Calculated properties

When Y27Ge53 (C2, monoclinic) is calculated with LDA, the cell volume per atom is 20.6 Å³/atom.
We ran r²SCAN on DyCa3S4 (Pmmm, orthorhombic) and found that its cell volume per atom is 22.2 Å³/atom.
We ran r²SCAN0 on In8Sc7BiF48 (R-3, rhombohedral) and found that its cell volume per atom is 16.1 Å³/atom.
When Mn35Sb2O40 (P-1, triclinic) is calculated with r²SCAN+U, the cell volume per atom is 11.4 Å³/atom.
When Sn3Pb2AuPt4Zr3Sc2Li (I-4m2, tetragonal) is calculated with r²SCAN+rVV10, the cell volume per atom is 20.9 Å³/atom.
We ran r²SCAN on GeWO4 (P213, cubic) and found that its cell volume per atom is 16.2 Å³/atom.
We ran r²SCAN+rVV10 on RhPdAuIn2 (P2/m) and found that its cell volume per atom is 16.9 Å³/atom.
When S (P3221, trigonal) is calculated with r²SCAN+rVV10, the cell volume per atom is 23.8 Å³/atom. In experiments on S (Fddd), the volume is 25.76 Å³/atom (298 K, diffraction).
When Th5N4H8 (C2/m, monoclinic) is calculated with r²SCAN, the cell volume per atom is 13.4 Å³/atom.
We ran r²SCAN on AgFeS2 (Pna21) and found that its cell volume per atom is 20.9 Å³/atom. Experiment gives AgFeS2 (I-42d) a volume of 20.04 Å³/atom (diffraction).
When OsSi2 (C2/m) is calculated with r²SCAN, the cell volume per atom is 14.1 Å³/atom.
We ran GGA-PBEsol on NbNi6Si (Pm-3m) and found that its cell volume per atom is 11.2 Å³/atom.
When HgSi2O4 (P-3m1, trigonal) is calculated with HSE06, the cell volume per atom is 20.9 Å³/atom.
When TiZr4N (C2/m, monoclinic) is calculated with r²SCAN, the cell volume per atom is 19.1 Å³/atom.
We ran GGA-PBEsol on LiAsO3 (C2/m, monoclinic) and found that its cell volume per atom is 14.3 Å³/atom. Experiment gives LiAsO3 (R-3) a volume of 9.48 Å³/atom (diffraction).
We ran r²SCAN on AlZnIrCo (F-43m, cubic) and found that its cell volume per atom is 12.8 Å³/atom.